Simulation summary

Formula, Space group, Case, experiment, Functional, Remark, Result
YAgTe2, P-421m, "(100) surface, 17.3 Å film", -, DFT (PBEsol), -, ionization energy 5.25 eV
Ta2Si, I4/mcm, "neutral Ta vacancy, 24-atom cell", -, DFT (PBE), -, mean outward shift of the defect site's first shell of neighbours -0.022 Å; largest shift of a host atom 0.177 Å
CrBr3, R-3, -, saturation moment per atom 0.75 μB (extrapolated to 0 K), SCAN, -, net moment 0.75 μB/atom
zinc-blende HgSe, F-43m, "(110) surface, 11.1 Å film", -, DFT (PBE), -, electron affinity 5.01 eV
PbTiBr₆, "R3, #146", "isolated sheet, 4-layer slab", -, DFT-LDA, doubtful, electron affinity 5.70 eV
gallium monoselenide, "P6̄m2, #187", "isolated sheet, layer count 1", -, SevenNet-l3i5+D3(BJ) (machine-learned potential), -, cleavage energy 0.31 J/m2
CaF2, Pnma, -, CaF2 (Fm-3m): formation enthalpy -290.2 kcal/mol (298 K), DFT (PBE), doubtful: it includes the strain energy of another functional's geometry, energy of formation -3.87 eV/atom
Zr₃CN₂, "P1̄, #2", "S substituting for N (S_N) (site 1 of 3), site fraction 1/8", -, DFT (PBEsol), -, lattice constant a 3.286 Å; lattice constant b 5.707 Å; lattice constant c 8.673 Å; mean distance from the doped site to its 6 nearest neighbours 2.466 Å; change in volume per atom 3.649 %
cobalt metal, "Fd3̄m, #227", -, Co (Fm-3m): volume 11.13 Å³/atom (diffraction), DFT (PBEsol), -, volume 11.0 Å³/atom
β-NaFeO2-type magnesium silicon nitride, -, "(010) slab, d_slab = 9.7 Å", -, PET-OMat-S (machine-learned potential), -, surface energy 1.95 J/m2
hexagonal close-packed osmium, -, "(0001) slab, d_slab = 13.0 Å", -, DFT (PBE), -, density of states within about 0.2 eV of the Fermi level 0.710 states/eV per atom
Sc₅InN₆, "C2/m, #12", "(100) slab, d_slab = 6.8 Å", -, DFT-LDA, -, ionization energy 3.76 eV
TaNbO₅, "Cm, #8", "neutral Ta-site vacancy (V_Ta), supercell size: 28 atoms", -, DFT (PBE), doubtful, net spin moment of the cell 5.002 μB; largest spin moment on one atom 1.198 μB
W₃MoTeSe₇, "Pm, #6", -, -, PBE+D3(BJ), -, density 8.772 g/cm³; mean distance to the nearest neighbour 2.558 Å; lattice constant a 5.983 Å; lattice constant b 3.298 Å; lattice constant c 12.75 Å; β of the conventional cell 92.17 °
NbMoB4, P6/mmm, "W substituting for Nb, 1 in 4", -, DFT (PBEsol), -, substitution energy 1.89 eV
TiGa₃, "Pm3̄m, #221", "(111) slab, d_slab = 4.5 Å", -, DFT-LDA, -, work function 4.39 eV